First-principles data

Compound	Symmetry	Method	Atomic volume [Å³ per atom]	measured
MnGe<sub>3</sub>S<sub>8</sub>F<sub>48</sub>	C2/m	r2SCAN+rVV10	13.8	-
Y6Te2S3	C2/m	DFT-r2SCAN	26.0	-
YSb<sub>3</sub>Te<sub>6</sub>	P2<sub>1</sub>/m	r2SCAN+rVV10	33.5	-
Nb4GeC3	P63/mmc	DFT-r2SCAN	12.8	-
Co<sub>3</sub>Ru	Fm-3m	DFT-r2SCAN	12.1	-
CuMg<sub>2</sub>AlSe<sub>4</sub>	Pmn2<sub>1</sub>	DFT-r2SCAN	23.9	-
MgIn<sub>2</sub>S<sub>4</sub>	P4<sub>1</sub>22	r2SCAN+rVV10	22.0	MgIn2S4 (Fd-3m): volume 21.80 Å³/atom (diffraction)
NaErP2S6	P-31c	r2SCAN+rVV10	22.9	-
Sc<sub>2</sub>Rh<sub>3</sub>Au<sub>3</sub>	Pmmm	DFT-r2SCAN	16.1	-
K3AgF6	P21/c	DFT-r2SCAN	17.4	-
Ta<sub>3</sub>AlC	Cmcm	DFT-r2SCAN	14.8	-
Mn<sub>2</sub>FeB<sub>2</sub>	Cmmm	DFT-r2SCAN	9.1	-